Computed values

DFT-PBEsol predicts that Ca₃As₂P (P-62m) (uniaxially strained by +1.5% along [0001]) has a DOS within ~0.4 eV of E_F of 0.115 states/eV per atom, an E_strained − E_unstrained of 1.517 meV per atom and a σ_uniaxial (tensile > 0) of 1.263 GPa.

PET-OMAD-S (machine-learned potential) predicts that YGe₂ (I4/mmm) has a ΔH_f of -0.46 eV/atom.

WC gives VPbO₂H (P4/mmm) (lattice fixed to that of BaVO₂H) a DOS within ~0.2 eV of E_F of 0.481 states/eV per atom, a spin polarization near the Fermi level of 70.85 % and a maximum atom-resolved spin moment of 1.450 μB.

HISS predicts that Ni₂Co₄Li₃Ge₃ (Imm2) has a DOS within ~0.4 eV of E_F of 0.152 states/eV per atom and a ΔE_mix vs. Fm-3m LiCo₂Ge and Fm-3m LiNi₂Ge of -21.86 meV per atom.

hybrid DFT (HSE06) predicts that Rh₃IrFe (Cm) (remark: not the ground state) has a DOS within ~0.4 eV of E_F of 0.599 states/eV per atom, a spin polarization near the Fermi level of 6.35 %, a maximum atom-resolved spin moment of 3.698 μB and a ΔE_mix vs. I4/m FeIr₄ and I4/m FeRh₄ of -5.449 meV per atom.

In experiments on CdTe (F-43m), the volume is 34.01 Å³/atom (diffraction). r2SCAN+rVV10 gives CdTe a volume per atom of 34.7 A^3/atom.

DFT (r2SCAN) gives NbW (Cmmm) a D_calc of 13.72 g/cm^3, an average nearest-neighbor distance of 2.790 Å, a unit-cell edge length a of 3.217 Å, a unit-cell parameter b of 4.559 Å, a lattice parameter c of 4.568 Å and a ⟨d_NN⟩ (W site, 8-fold coordination) of 2.792 Å.

MACE-MPA-0 (machine-learned potential) predicts that CuPtSr₂ (R3m) has a volume per atom of 32.5 A^3/atom.

Experimentally, Ar (fcc, Fm-3m) at ambient pressure has a band gap of 14.19 eV. GW (G0W0 from r2SCAN) gives hcp Ar (external pressure of 2 GPa) a computed E_g^dir of 13.44 eV.

MACE-MPA-0 (machine-learned potential) predicts that Mg2CdZnSe2S2 (Amm2) has a volume per atom of 25.1 A^3/atom.

hybrid DFT (HSE06) gives Nb₄V₂C₃ (P-3m1) a volume per atom of 12.8 A^3/atom.

DFT (r2SCAN) predicts that WC-type MoC (under biaxial strain of +2% in the (0001) plane, other dimensions fixed) has a wavenumber of the lowest-lying optical phonon at the Brillouin zone centre (negative if imaginary) of 479.1 cm^-1.

DFT-PBEsol gives Ni₂YGeSb (I4mm) a ΔH_f of -0.67 eV/atom.

hybrid DFT (HSE06) predicts that Ta₂TiSi₂C₅ (P3m1) has a wavenumber of the lowest-lying optical phonon at the Brillouin zone centre (negative if imaginary) of 54.51 cm^-1.

DFT-PBEsol predicts that OsTaP (P-62m) has a DOS within ~0.2 eV of E_F of 0.775 states/eV per atom, a Voigt–Reuss–Hill shear modulus of 101.0 GPa, a Hill Young's modulus E_H of 272.1 GPa, a C11 of 498.4 GPa, a C12 of 218.2 GPa and a C13 of 224.2 GPa.

hybrid DFT (HSE06) gives MoTa₅ (P-3m1) a volume per atom of 17.6 A^3/atom.

PBEsol+DMFT predicts that MnNiLaGe₂ (F222) has a largest lasting magnetic moment of any d shell in the paramagnetic regime of 2.919 μB and a largest instantaneous d-shell magnetic moment of 3.221 μB.

TASK gives Al₂B₂PAs₃ (Cm) an electron effective mass of 0.27 mₑ.

Experimentally, HgO (Pnma) has a volume of 16.07 Å³/atom (diffraction). PBEsol+D3(BJ) predicts that montroydite (HgO) (remark: doubtful: it relaxed to a cell whose proportions differ from the given one's by over 8%) has a volume per atom of 14.3 A^3/atom.

DFT (r2SCAN) gives Zn₃Cd₃S₂Te₄ (Cm) a unit-cell edge length a of 22.51 Å, a unit-cell parameter b of 4.294 Å, a lattice parameter c of 7.071 Å, a D_calc of 5.383 g/cm^3, an average nearest-neighbor distance of 2.539 Å and a conventional-cell β of 90.09 °.

DFT (r2SCAN) predicts that Bi₂ZrCa (R-3m) (uniaxially strained by +2.4% along [1-100]) has a computed band gap of 0.00 eV.

DFT-PBEsol predicts that Sn₂WNb₃ (Amm2) has a bulk elastic modulus of 178 GPa.

Experiment gives unstrained SiC (8-layer polytype, P63mc) a volume of 10.34 Å³/atom (diffraction). Vashishta (force field) gives 8H-SiC (P6₃mc) (uniaxially strained by +1.5% along [0001]) a volume per atom of 10.4 A^3/atom.

DFT-PBEsol gives KHI2 (P63/mmc) a bulk elastic modulus of 8 GPa.